Computed values

* orthorhombic Gd1 Hg1 Pt1 (Pnma, #62): PBE+U magnetic moment 2.4 μB/atom
* rhombohedral Ba1 Hf1 O6 Ti2 (R32, #155): DFT (r2SCAN) magnetic moment 0.2 μB/atom
* hexagonal Fe1 Se1 (P6_3/mmc, #194): DFT (PBE) magnetic moment 1.0 μB/atom
* Mn2SeSO8 (Amm2), spins alternating (100) planes: rSCAN magnetic moment 0.0 μB/atom
* monoclinic O8 Ti3 V1 (C2/m, #12), under uniaxial strain of +3% in the [010] direction: DFT (PBE) magnetic moment 0.1 μB/atom
* tetragonal Al1 Bi2 Fe1 O6 (P4/mmm, #123): DFT (PBEsol) magnetic moment 0.2 μB/atom
* MnCoNiGe (F-43m): DFT (PBEsol) magnetic moment 1.1 μB/atom [observed: MnCoNiGe (alloy, Fm-3m): saturation moment per atom = 1.025 μB (5 K, magnetisation isotherm to 50 kOe)]
* tetragonal Nb1 O4 V1 (P-42_1m, #113), alternating spin-up and spin-down (100) planes: DFT (r2SCAN) magnetic moment 0.0 μB/atom
* Sn2FeWO6 (C2/m): PBE+U magnetic moment 0.0 μB/atom
* monoclinic Cd1 Mn1 Te2 (Cm, #8), uniaxially strained by +1.5% along [010], zero transverse strain: PW91 magnetic moment 0.0 μB/atom
* tetragonal C1 Fe1 O2 Sr1 (P4/mmm, #123), alternating spin-up and spin-down (100) planes: hybrid DFT (HSE06) magnetic moment 0.0 μB/atom
* NiAs-type MnSb (P6_3/mmc, #194), in the unit cell of MnBi: revTPSS magnetic moment 1.7 μB/atom [observed: unstrained MnSb (P63/mmc): saturation moment per atom = 1.75 μB]
* hexagonal S3 Se1 V2 (P-6m2, #187), (0001) plane strained biaxially by +3%, remaining dimensions unchanged: DFT (LDA) magnetic moment 0.2 μB/atom
* tetragonal F4 In2 Mn1 (I4/mmm, #139): hybrid DFT (HSE06) magnetic moment 0.7 μB/atom
* orthorhombic Fe2 Hf1 Mg1 Pt2 (Imm2, #44), biaxially strained by +1% in the (001) plane: DFT (PBE) magnetic moment 0.8 μB/atom
* tetragonal Ba1 Mn1 Sb2 (I4/mmm, #139), P = 1 GPa: PBE+U magnetic moment 0.0 μB/atom
* rhombohedral O6 Ru1 Ti1 V2 (R3, #146): r²SCAN+rVV10 magnetic moment 0.4 μB/atom
* tetragonal Ca2 Fe1 Mo1 Si2 (P-4m2, #115), P = 6 GPa: DFT (PBE) magnetic moment 0.4 μB/atom
* tetragonal Fe6 Ga1 Pt1 (P4/mmm, #123): PBE+rVV10L magnetic moment 1.8 μB/atom
* orthorhombic Na1 O4 Sr1 V1 (Pnma, #62): DFT (r2SCAN) magnetic moment 0.0 μB/atom
* hexagonal Ag1 Li1 Ni2 O4 (P6_3/mmc, #194): DFT (r2SCAN) magnetic moment 0.2 μB/atom
* tetragonal Mg1 O4 V2 (I4_1/amd, #141), biaxially strained by +0.5% in the (001) plane: DFT (PBEsol) magnetic moment 0.0 μB/atom
* NiFe (P-6m2), +3% shear strain between [1-100] and [0001]: DFT (PBE) magnetic moment 1.6 μB/atom [observed: unstrained Fe0.5Ni0.5 (alloy, Fm-3m): saturation moment per atom = 1.56 μB (single crystal, 300 K, disordered, volume magnetization)]
* tetragonal Mg2 Mn2 S1 Se1 Te2 (P4mm, #99): DFT (LDA) (remark: not the ground state) magnetic moment 1.2 μB/atom
* orthorhombic O5 Se1 V1 (Pnma, #62), in the unit cell of SnSeO5: WC magnetic moment 0.1 μB/atom
* HfTiV2O8 (C222), -1% biaxial strain in the (010) plane: DFT (PBEsol) magnetic moment 0.2 μB/atom
* rhombohedral Ni1 Pt1 (R-3m, #166), in the unit cell of PtCu: WC magnetic moment 0.5 μB/atom [observed: unstrained Ni0.5Pt0.5 (alloy, Fm-3m): saturation moment per atom = 0.22 μB (average moment per atom)]
* LaFeS3 (R3m), at 4.5 GPa: DFT (PBE) magnetic moment 0.0 μB/atom
* Fe5Co4Ni (Cmmm), +0.8% biaxial strain in the (001) plane: DFT (PBEsol) magnetic moment 2.1 μB/atom [observed: unstrained Fe5Co4Ni (alloy, Im-3m): saturation moment per atom = 2.126 μB (300 K, VSM saturation at room temperature)]
* Mn2Ge2Se2TeS (Pm): rVV10 (remark: not the ground state) magnetic moment 1.2 μB/atom
* monoclinic Hf2 O8 Ti1 V1 (P2/m, #10), shear strain of +4.5% between the [001] and [010] directions: WC magnetic moment 0.1 μB/atom
* tetragonal Hf1 O6 Ru1 Sr2 (I4/m, #87), biaxially strained by +2% in the (100) plane: DFT (PBE) magnetic moment 0.2 μB/atom